orthorhombic Ir5Co (space group Cmmm) was studied in MS-PBEl, where its electronic density of states near the Fermi level (within about 0.2 eV) equals 0.994 states/eV per atom. Within PBEsol+DMFT, monoclinic Fe2PdMn6 (space group C2/m) (remark: not the ground state) is found to have a largest screened d-shell local moment in the paramagnetic phase of 1.753 μB, a largest instantaneous d-shell magnetic moment of 2.632 μB and a mass enhancement m*/m of 2.558. trigonal Na2MnF6 (space group P-31m) (spin-paired calculation) was studied in DFT-PBEsol, where its energy relative to the FM-initialized state equals 1914 meV per Mn atom. Within DFT-PBEsol, rhombohedral MgNiSn2O6 (space group R3) ((0001)-layered antiferromagnetic order) is found to have a calculated E_gap of 0.99 eV. tetragonal YSc2As3 (space group I4/mmm) was studied in DFT-r2SCAN (remark: without LO-TO splitting), where its maximum zone-center phonon frequency (no LO-TO splitting) equals 229 cm⁻¹. Within DFT-PBEsol, L10 CoPt (space group P4/mmm) (+4.5% (001) biaxial strain) is found to have an electronic density of states near the Fermi level (within about 0.2 eV) of 1.320 states/eV per atom, a mean Fermi velocity ⟨vF⟩ of 3.386 10⁵ m/s, a DOS spin polarization near EF of -72.26 %, a maximum site-projected spin moment of 1.900 μB, a M_orb for the most magnetic atomic species of 0.091 μB and a strain-induced change in total energy of 49.77 meV/atom. Measurements on CoPt (P4/mmm) find an ordered moment of 1.7 μB (for Co, on a powder). trigonal In4Ga2Se5S (space group P3m1) (at 4 gigapascals) was studied in r2SCAN+D3(BJ), where its volume per atom equals 24.7 Å³/atom. cubic Pb2CrWO6 (space group Fm-3m) was studied in DFT-PBEsol, where its net magnetic moment μ equals 0.20 μ_B/atom.